DFT results

At the PBEsol level, OsAsSb in Pmn2$_1$ shows an electron effective mass of 0.71 m0.

At the PET-MAD-S 1.6 (machine-learned potential) level, AlB$_4$N$_5$ in I-4 (+4.5% (001) biaxial strain) shows a V/N of 7 Å3/atom.

At the r2SCAN level, Ca4Po3Te in Pm-3m shows a V/N of 34 Å3/atom.

At the HSE06 level, Zn$_3$Ir in I4/mmm shows a lowest ω$_{opt}$(Γ) (< 0 if imaginary) of 98.94 cm⁻¹.

According to r2SCAN+rVV10, ScAl$_2$CNO in R-3m has a directionally averaged hole effective mass (harmonic mean) of 0.430 m0.

At the PBEsol level, NiSiP$_2$ in P-4m2 (remark: without LO-TO splitting) shows a highest optical phonon frequency at Γ of 524 cm⁻¹.

According to r2SCAN+SOC, RhAsSe in P2$_1$3 has a V/N of 18 Å3/atom.

According to PBEsol, RbK2Cu3P2 in R-3m has a directionally averaged hole effective mass (harmonic mean) of 0.770 m0, a G$_{Hill}$ of 15.22 GPa, a Young's modulus (Voigt–Reuss–Hill average) of 39.02 GPa, a C$_{11}$ of 49.42 GPa, a C$_{12}$ of 14.21 GPa and a C$_{13}$ of 21.88 GPa.

According to HSE06, ScZrN2 in P4/mmm (-0.5% uniaxial strain along [110]) has a V/N of 12 Å3/atom.

At the MEAM (force field) level, Ti$_3$Co in Immm (shear strain of +1.5% between the [100] and [001] directions) (remark: doubtful: it relaxed to a cell whose proportions differ from the given one's by over 8%) shows a strain energy of 0.762 meV atom⁻¹ and a shearing stress of 1.079 GPa.

According to HSE06, Mg3ZnO4 in P-6m2 (+0.75% biaxial strain in the (0001) plane) has a theoretical energy band gap of 4.0 eV.

According to LAK, BiFeO$_3$ in Pm (remark: not the ground state) has a maximum atom-resolved spin moment of 4.101 μ_B. Experiment gives BiFeO3 (R3c) an ordered moment of 3.9 μB (for Fe, give or take 0.2, including the spin that spreads onto neighbouring oxygen, at 5 K, by inelastic neutron scattering, on a single crystal).